[MACE-MPA-0 (machine-learned potential)] CuPt-ordered In0.5Ga0.5As, biaxial ε∥ = +1%, (0001) plane (remark: without LO-TO splitting): highest phonon wavenumber at q = 0 (without LO–TO splitting) = 235 cm^-1
[PBEsol] Ga2AlN3 (P3m1), +2% biaxial strain in the (0001) plane (remark: without LO-TO splitting): highest phonon wavenumber at q = 0 (without LO–TO splitting) = 731 cm^-1
[PBE] lanthanum niobate (I4_1/a), biaxial ε∥ = +1%, (001) plane (remark: without LO-TO splitting): highest phonon wavenumber at q = 0 (without LO–TO splitting) = 777 cm^-1; vs lab value: unstrained LaNbO4 (monoclinic fergusonite, C2/c): highest zone-centre phonon = 803.4 cm⁻¹ (powder, 300 K, Raman spectroscopy)
[LDA] ordered Mo0.5W0.5Te2, isolated sheet (remark: without LO-TO splitting): highest phonon wavenumber at q = 0 (without LO–TO splitting) = 291 cm^-1
[PBEsol] Hg2STe (P3m1), +0.5% biaxial strain in the (0001) plane (remark: without LO-TO splitting): highest phonon wavenumber at q = 0 (without LO–TO splitting) = 235 cm^-1
[PET-OMat-S (machine-learned potential)] Pd7IrGe2Si6 (Pm) (remark: without LO-TO splitting): highest phonon wavenumber at q = 0 (without LO–TO splitting) = 373 cm^-1
[SevenNet-l3i5 (machine-learned potential)] Mn2FePd (P4/mmm) (remark: without LO-TO splitting): highest phonon wavenumber at q = 0 (without LO–TO splitting) = 280 cm^-1
[PBEsol] SrIn2As2 (P63/mmc), -1.2% uniaxial strain along [11-20] (remark: without LO-TO splitting): highest phonon wavenumber at q = 0 (without LO–TO splitting) = 206 cm^-1
[PBEsol] CuAu-ordered In0.5Ga0.5Sb, +2.4% axial strain along [100] at fixed cross-section (remark: without LO-TO splitting): highest phonon wavenumber at q = 0 (without LO–TO splitting) = 198 cm^-1
[PBEsol] carbon (Fd-3m) (remark: without LO-TO splitting): highest phonon wavenumber at q = 0 (without LO–TO splitting) = 1306 cm^-1; vs lab value: highest zone-centre phonon = 1332 cm⁻¹ (diamond, single crystal, T2g, Raman)
[PBE] scandium aluminate (R3c) (remark: without LO-TO splitting): highest phonon wavenumber at q = 0 (without LO–TO splitting) = 680 cm^-1
[PET-OMat-S (machine-learned potential)] YScN2 (P-3m1) (remark: without LO-TO splitting): highest phonon wavenumber at q = 0 (without LO–TO splitting) = 590 cm^-1
[PET-MAD-S 1.6 (machine-learned potential)] cubic barium titanate, -2.4% (001) biaxial strain, out-of-plane dimension fixed (remark: without LO-TO splitting): highest phonon wavenumber at q = 0 (without LO–TO splitting) = 499 cm^-1; vs lab value: unstrained BaTiO3 (tetragonal perovskite, P4mm): highest zone-centre phonon = 520 cm⁻¹ (powder, 300 K, Raman spectroscopy)
[PET-OMat-S (machine-learned potential)] La2MgS4 (Fd-3m), P = 4.5 GPa (remark: without LO-TO splitting): highest phonon wavenumber at q = 0 (without LO–TO splitting) = 318 cm^-1
[PBEsol] ordered Mg0.25Zn0.75S0.75Te0.25 (P3m1), uniaxial [11-20] strain of +3% (remark: without LO-TO splitting): highest phonon wavenumber at q = 0 (without LO–TO splitting) = 358 cm^-1
[PET-MAD-S 1.6 (machine-learned potential)] Pb2Si3 (Cm) (remark: without LO-TO splitting): highest phonon wavenumber at q = 0 (without LO–TO splitting) = 460 cm^-1